Calculated properties

| crystal | symmetry | expt. | functional | volume per atom [Å³/atom] |
|---|---|---|---|---|
| bcc Sr | - | Sr (Fm-3m): volume = 56.32 Å³/atom (diffraction) | GGA-PBEsol | 50.9 |
| SnGeSi2O8 | Imm2 | - | GGA-PBEsol | 9.3 |
| trigonal ordered Hg0.5Zn0.5Se0.5Te0.5 | P3m1, No. 156 | - | Stillinger-Weber (force field) | 28.2 |
| tetragonal C1 Ge1 Si2 | P-4m2, No. 115 | - | rSCAN | 15.1 |
| rhombohedral Ag1 H2 K3 N2 | R3m, No. 160 | - | SevenNet-0 (machine-learned potential) | 18.8 |
| MgHf2O5 | Cmcm | - | r²SCAN | 13.1 |
| B3 AlSb | - | volume = 28.86 Å³/atom (diffraction) | MS2 | 29.4 |
| rhombohedral ordered AlIn0.5Ga0.5O3 | R3, No. 146 | - | GGA-PBE | 10.1 |
| tetragonal intermetallic CoNiPt2 | I4/mmm, No. 139 | - | EAM (force field) | 12.8 |
| hexagonal As1 Br5 Mg4 | P-62m, No. 189 | - | GGA-PBEsol | 28.7 |
| bcc Ru | - | Ru (P63/mmc): volume = 13.57 Å³/atom (diffraction) | RPBE | 14.4 |
| cubic Na3AgLi4Se4 (sodium silver lithium selenide) | P-43m, No. 215 | - | GGA-PBE | 22.1 |
| zinc-blende SnC | F-43m | - | PET-OMAD-S (machine-learned potential) | 15.9 |
| orthorhombic Bi1 O4 S1 Se1 Y3 | Amm2, No. 38 | - | MACE-MPA-0 (machine-learned potential) | 17.7 |
| monoclinic CoNiSi2 (cobalt nickel silicide) | P21, No. 4 | - | PET-OMat-S (machine-learned potential) | 11.1 |
| monoclinic ordered Ge0.5Si0.5O2 | P21/c, No. 14 | - | MACE-MPA-0+D3(BJ) (machine-learned potential) | 8.7 |
| B1 PbTe | - | volume = 33.36 Å³/atom (120 K, diffraction) | r²SCAN | 34.7 |
| cubic intermetallic Mo12IrRhNi2 | Fm-3, No. 202 | - | GGA-PBE | 15.0 |
| hexagonal Ni6 P1 Sn2 | P-62m, No. 189 | - | PET-OMat-S (machine-learned potential) | 13.4 |
| orthorhombic ordered Zn0.5Cd0.5F2 | Cmmm, No. 65 | - | PET-MAD-S 1.6+D3(BJ) (machine-learned potential) | 13.2 |
| tetragonal intermetallic KPb | P4/mmm, No. 123 | KPb (I41/acd): volume = 39.21 Å³/atom (diffraction) | r²SCAN | 34.7 |
| monoclinic ordered Hf0.5Zr0.5Se2 | C2/m, No. 12 | - | PET-OMat-S+D3(BJ) (machine-learned potential) | 24.3 |
| trigonal CoNi2Si6 (cobalt nickel silicide) | P-3m1, No. 164 | - | GGA-PBE | 13.1 |
| rock salt PbSe | - | volume = 28.45 Å³/atom (120 K, diffraction) | GGA-PBEsol | 28.5 |
| NaCl-type ZnSe | - | ZnSe (F-43m): volume = 22.55 Å³/atom (diffraction) | optB88-vdW | 19.7 |
| cubic ordered InAs0.25P0.75 | P-43m, No. 215 | - | GGA-PBE | 27.2 |
| monoclinic Mo6C5 (molybdenum carbide) | C2/m, No. 12 | - | GGA-PBE | 11.4 |
| monoclinic Ge3 Si2 Sn1 | C2, No. 5 | - | GFN1-xTB (tight binding) | 24.6 |
| tetragonal ordered SrZr0.5Ti0.5O3 | I4/m, No. 87 | - | GGA-PBE | 13.2 |
| monoclinic ordered Pd2Ge0.5Si0.5 | C2/m, No. 12 | - | GGA-PBEsol | 15.6 |
| TaNb3 | Fm-3m | - | PET-MAD-S 1.6 (machine-learned potential) | 18.2 |
| NbAu | Pm-3m | - | GGA-PBEsol | 17.6 |